{"formula": "Ti3C2Ge", "sg": "P63/mmc", "xc": "LAK", "density of electronic states g(E) within roughly 0.4 eV on either side of the Fermi level [states/eV per atom]": 0.301}
{"formula": "Hf2Zr2WC5", "sg": "R-3m", "case": "+1% biaxial strain in the (0001) plane", "xc": "PBE", "density of electronic states g(E) within roughly 0.2 eV on either side of the Fermi level [states/eV per atom]": 0.230}
{"formula": "hexagonal LiIO3", "case": "-1% biaxial strain in the (0001) plane", "xc": "MACE-MPA-0+D3(BJ) (machine-learned potential)", "average volume per atom [Å³/atom]": 12.8, "lab value": "unstrained LiIO3 (P63): volume = 13.44 Å³/atom (diffraction)"}
{"formula": "scandium aluminum antimonide Sc5Al2Sb7", "sg": "C2/m", "xc": "r2SCAN", "density of electronic states g(E) within roughly 0.4 eV on either side of the Fermi level [states/eV per atom]": 0.275}
{"formula": "niobium zirconium oxide NbZrO4", "sg": "P-4m2", "xc": "r2SCAN", "remark": "doubtful: it includes the strain energy of another functional's geometry", "E_form [eV/atom]": -3.10}
{"formula": "Ni-Al compound Ni3Al2", "sg": "P4/mmm", "case": "+2.25% biaxial strain in the (001) plane, other dimensions held", "xc": "PBE", "density of electronic states g(E) within roughly 0.2 eV on either side of the Fermi level [states/eV per atom]": 0.704, "spin polarization P close to the Fermi level [%]": -13.09}
{"formula": "W4S3Se4Te", "sg": "P3m1", "xc": "r2SCAN+D3(BJ)", "computed Eg^dir [eV]": 0.805}
{"formula": "3R-MoSSe", "case": "+3% uniaxial strain along [11-20], other dimensions held", "xc": "GFN1-xTB (tight binding)", "remark": "without LO-TO splitting", "maximum zone-center phonon frequency (no LO-TO splitting) [cm⁻¹]": 357, "lab value": "MoSSe (Janus 2H-type monolayer, P3m1): highest zone-centre phonon = 441 cm⁻¹ (monolayer, 298 K, Raman)"}
{"formula": "Y3AlO6", "sg": "Cm", "case": "at 4 GPa", "xc": "mBJ", "computed band gap [eV]": 5.98}
{"formula": "β-CoAl", "xc": "PBEsol", "density of electronic states g(E) within roughly 0.2 eV on either side of the Fermi level [states/eV per atom]": 0.417, "largest atomic spin magnetic moment [μ_B]": 0.001}
{"formula": "Nb-Co compound NbCo", "sg": "Pm-3m", "xc": "PBEsol", "single-crystal elastic constant C12 [GPa]": 182.4, "single-crystal elastic constant C44 [GPa]": 65.82, "largest atomic spin magnetic moment [μ_B]": 1.364, "Hill-averaged Poisson ratio": 0.385, "polycrystalline longitudinal sound velocity [km/s]": 5.535, "S-wave velocity of the polycrystalline material [km/s]": 2.396}
{"formula": "tantalum tungsten nitride TaWN2", "sg": "P-6m2", "xc": "PBE", "density of electronic states g(E) within roughly 0.2 eV on either side of the Fermi level [states/eV per atom]": 0.419, "Fermi velocity averaged over the Fermi surface [10⁵ m/s]": 5.576}